Simulation summary

compound & space group & case & theory & remark & result & experimental value \\
\hline
IrRh3Al4 & Im-3m & - & PET-OMAD-S (machine-learned potential) & - & bulk modulus B0 200 GPa & - \\
RuP2 & Immm & - & r2SCAN & - & N(E) within ~0.4 eV of EF 0.292 states/eV per atom; polarization-averaged intraband plasma energy 4.989 eV; orientationally averaged ρλ figure of merit 14.62 10⁻¹⁶ Ω m² & - \\
LaScO3 & P-6m2 & - & vdW-DF-C09 & - & average volume per atom 18.5 Å3/atom & LaScO3 (Pnma): volume 13.31 Å³/atom (diffraction) \\
B2 RuAl & Pm-3m & +2.4% (001) biaxial strain, out-of-plane dimension fixed & PBEsol & - & electron-phonon resistivity at 300 K 8.0 μΩ·cm & unstrained RuAl (Pm-3m): resistivity 14.3 μΩ cm (polycrystal, 300 K, van der Pauw) \\
Hf2TiC2N & P-3m1 & - & PBEsol & - & softest optical mode frequency at q = 0 (negative if unstable) 105.8 1/cm; phonon resistivity ρph perpendicular to c at room temperature 9.456 μΩ·cm; phonon resistivity ρph parallel to c at room temperature 16.71 μΩ·cm; λ 0.276; mean free path of electrons at room temperature 14.06 nm & - \\
MgSiSe3 & R-3 & - & PBE0@PBE & - & calculated band gap 2.17 eV & - \\
KTaO3 & Pm-3m & at 5 GPa & PBEsol & doubtful & hole effective mass (harmonic mean over directions) 1.423 m₀ & - \\
B1 ZrN & - & +3.6% (001) biaxial strain, out-of-plane dimension fixed & r2SCAN & - & ρ0λ within the basal plane 7.276 10⁻¹⁶ Ω m²; (ρλ)_c 6.773 10⁻¹⁶ Ω m²; strain energy per atom 57.08 meV/atom; mean biaxial stress (tension positive) 18.91 GPa & - \\
ScAuGe & P63mc & +1% biaxial strain in the (0001) plane, other dimensions held & LDA & doubtful & N(E) within ~0.2 eV of EF 0.187 states/eV per atom & - \\
Pt2Si & I4/mmm & -1.5% biaxial strain in the (001) plane & r2SCAN & - & ρ0λ within the basal plane 16.43 10⁻¹⁶ Ω m²; (ρλ)_c 6.484 10⁻¹⁶ Ω m²; strain energy per atom 8.782 meV/atom; mean biaxial stress (tension positive) -6.022 GPa & - \\
zinc-blende BeSe & F-43m & +0.75% uniaxial strain along [111] & PBEsol & - & cell length a 5.143 Å; ρ 4.296 g/cm3; avg. NN distance rNN 2.225 Å; shortest Be nearest-neighbour distance 2.225 Å; distance from Be to its farthest first-shell neighbor 2.234 Å; avg. transverse strain εT -0.126 % & unstrained BeSe (cF8, F-43m): a = 5.14 Å; unstrained BeSe (sphalerite, F-43m): density 4.315 g/cm³ \\
LuNi2Sn & Fm-3m & using the LuPd2Sn cell parameters & LDA & - & net spin moment 0.00 μ_B/atom & - \\
half-Heusler HfNiSi & - & - & PET-OMat-S (machine-learned potential) & - & isotropic shear modulus μ (Hill approximation) 94.28 GPa; Young's modulus (Voigt–Reuss–Hill average) 236.3 GPa; second-order elastic constant C11 293.8 GPa; second-order elastic constant C12 92.59 GPa; second-order elastic constant C44 90.29 GPa; Hill-averaged Poisson ratio 0.253 & - \\
Tl & Im-3m & - & PBEsol & - & N(E) within ~0.2 eV of EF 0.456 states/eV per atom; avg. Fermi velocity vF 12.51 10⁵ m/s; isotropic shear modulus μ (Hill approximation) 7.61 GPa; Young's modulus (Voigt–Reuss–Hill average) 21.33 GPa; second-order elastic constant C11 40.83 GPa; second-order elastic constant C12 34.21 GPa & C11 43 GPa (at 523 K, by inelastic neutron scattering), C12 39 GPa (at 523 K, by inelastic neutron scattering); Tl (P63/mmc): shear modulus 2.66 GPa; Tl (hcp, P63/mmc): Young's modulus 8 GPa \\
cubic CdS & F-43m & -2.25% biaxial strain parallel to (111) & PBEsol & - & hole effective mass (harmonic mean over directions) 0.274 m₀; isotropic shear modulus μ (Hill approximation) 16.41 GPa; Young's modulus (Voigt–Reuss–Hill average) 45.54 GPa; strain energy per atom 7.919 meV/atom; mean biaxial stress (tension positive) -2.249 GPa & unstrained CdS (P63mc): hole mass 0.8 m_e (density-of-states), shear modulus 15 GPa; unstrained CdS (hexagonal, P63mc): Young's modulus 42 GPa (polycrystal, 293 K) \\
NbP & I41md & - & PET-OMAD-S (machine-learned potential) & - & second-order elastic constant C44 89.39 GPa; Hill-averaged Poisson ratio 0.278; longitudinal sound velocity vl (polycrystalline) 6.733 km/s; transverse elastic wave velocity in the polycrystal 3.735 km/s; elastic Debye temperature θD 496.0 K & C44 109 GPa (tetragonal non-centrosymmetric, single crystal, 77 K, ultrasound pulse-echo) \\